{"compound": "half-Heusler MgAuSn", "space_group": "F-43m", "system": "neutral Sn vacancy, 24-atom cell", "method": "PBE", "remark": "doubtful", "N(E) within ~0.4 eV of EF [states/eV per atom]": 0.349}
{"compound": "ordered Cd0.5Zn0.5S", "space_group": "P3m1", "system": "(11-20) surface, 7.9 Å thick layer", "method": "PBE0@PBE", "ionization potential [eV]": 7.25}
{"compound": "WPSb", "space_group": "Cmc21", "system": "(010) surface, 12.1 Å thick layer", "method": "r2SCAN+rVV10", "work function [eV]": 4.82}
{"compound": "smithsonite (zinc(II) carbonate)", "system": "V_Zn× center, 40-atom supercell", "method": "PBE+D3", "total magnetic moment per cell [Bohr magnetons]": 1.919, "maximum local spin moment [Bohr magnetons]": 0.074}
{"compound": "Li2ZnSi3", "space_group": "Cm", "system": "Al_Si center (next to 6 Li, 1 Si and 3 Zn), 1 in every 12 substituted", "method": "optB88-vdW", "N(E) within ~0.4 eV of EF [states/eV per atom]": 0.191}
{"compound": "Hf2ZrMoPb2", "space_group": "C2/m", "system": "Pb_Hf× center, 36-atom cell, μi = μi(pure element)", "method": "r²SCAN", "formation energy [eV]": 1.93}
{"compound": "ordered Ge0.25Si0.75O2", "space_group": "P2/m", "system": "Ge_Si× center (site 2 of 2), 72-atom cell, μi = μi(pure element)", "method": "PBE", "formation energy [eV]": 3.13}
{"compound": "Ca6SnPbO2", "space_group": "Fm-3m", "method": "MACE-MPA-0 (machine-learned potential)", "G_VRH [GPa]": 41.54, "E_VRH [GPa]": 100.2, "highest Γ-point phonon frequency of the simulation cell [cm^-1]": 285.0, "ΔE_mix vs. Pm-3m Ca3PbO and Pm-3m Ca3SnO [meV/atom]": 4.100, "νH": 0.206, "polycrystalline longitudinal sound velocity [km/s]": 5.140}
{"compound": "otavite (cadmium(II) carbonate)", "space_group": "R-3c", "method": "PBEsol", "εs": 10.1}
{"compound": "B31 rhodium monogermanide", "system": "(100) surface, 8.5 Å thick layer", "method": "r²SCAN", "N(E) within ~0.2 eV of EF [states/eV per atom]": 0.617}
{"compound": "rock-salt LaSe", "space_group": "Fm-3m", "system": "neutral Se vacancy, 32-atom cell, La-rich", "method": "SevenNet-l3i5 (machine-learned potential)", "formation energy [eV]": 0.67}
{"compound": "skippenite (Bi2Se2Te)", "space_group": "R-3m", "system": "sheet, 2 layers", "expt.": "bulk Bi2Se2Te (alloy, R-3m): band gap 0.25 eV (ARPES at 10-80 K)", "method": "PBE", "computed bandgap energy [eV]": 0.72}
{"compound": "CoCuSi2", "space_group": "Pmc21", "method": "SevenNet-0 (machine-learned potential)", "remark": "doubtful: it relaxed to a cell whose proportions differ from the given one's by over 8%", "lowest zone-center optical phonon frequency (negative if imaginary) [cm^-1]": 102.6}
{"compound": "TaNb3N4", "space_group": "Pmm2", "system": "neutral Nb vacancy (site 1 of 3), 32-atom cell", "method": "LDA", "N(E) within ~0.4 eV of EF [states/eV per atom]": 0.262}
{"compound": "calcium dichloride", "space_group": "Fm-3m", "method": "PBEsol", "highest Γ-point phonon frequency of the simulation cell [cm^-1]": 227.1}
{"compound": "WVSe2Te2", "space_group": "P-6m2", "system": "I substituting for Te, 1 in 8", "method": "MACE-MPA-0 (machine-learned potential)", "remark": "doubtful: it includes the strain energy of another functional's geometry", "substitutional energy [eV]": 0.09}
{"compound": "B3 magnesium selenide", "system": "Fe_Mg center, 1 in every 27 substituted", "method": "r2SCANh", "computed ε(lowest unoccupied) − ε(highest occupied) [eV]": 2.392, "total magnetic moment per cell [Bohr magnetons]": 4, "maximum local spin moment [Bohr magnetons]": 3.513}
{"compound": "AgGaTe2", "space_group": "I-42d", "expt.": "band gap 1.32 eV", "method": "mBJ", "computed max. energy gap near EF [eV]": 1.165, "computed ε(lowest unoccupied) − ε(highest occupied) [eV]": 1.165}
{"compound": "Ca2Sn", "space_group": "Pnma", "system": "(001) surface, 4.8 Å film", "method": "optB88-vdW", "work function [eV]": 2.23}
{"compound": "CaBi2", "space_group": "Cmcm", "system": "(001) surface, 6.8 Å thick layer", "method": "PBEsol+D3(BJ)", "remark": "doubtful", "N(E) within ~0.2 eV of EF [states/eV per atom]": 0.978}
{"compound": "hcp ruthenium metal", "system": "(0001) surface, 17.2 Å thick layer", "method": "LDA", "remark": "doubtful: it includes the strain energy of another functional's geometry", "E_surf [J m-2]": 3.35}
{"compound": "antifluorite diberyllium boride", "space_group": "Fm-3m", "system": "(111) surface, 7.9 Å thick layer", "method": "PBEsol", "work function [eV]": 4.17}
{"compound": "Pt6GeGa2", "space_group": "P-6", "method": "PET-MAD-S 1.6 (machine-learned potential)", "ΔEf [eV/atom]": -0.46}
{"compound": "zinc(II) sulfide", "space_group": "R3m", "system": "As_S center (site 1 of 3), 1 in every 12 substituted", "method": "revPBE", "remark": "doubtful: the moment doesn't fit the electron count, so bands are partly filled on this k-mesh", "total magnetic moment per cell [Bohr magnetons]": 0.556, "maximum local spin moment [Bohr magnetons]": 0.120}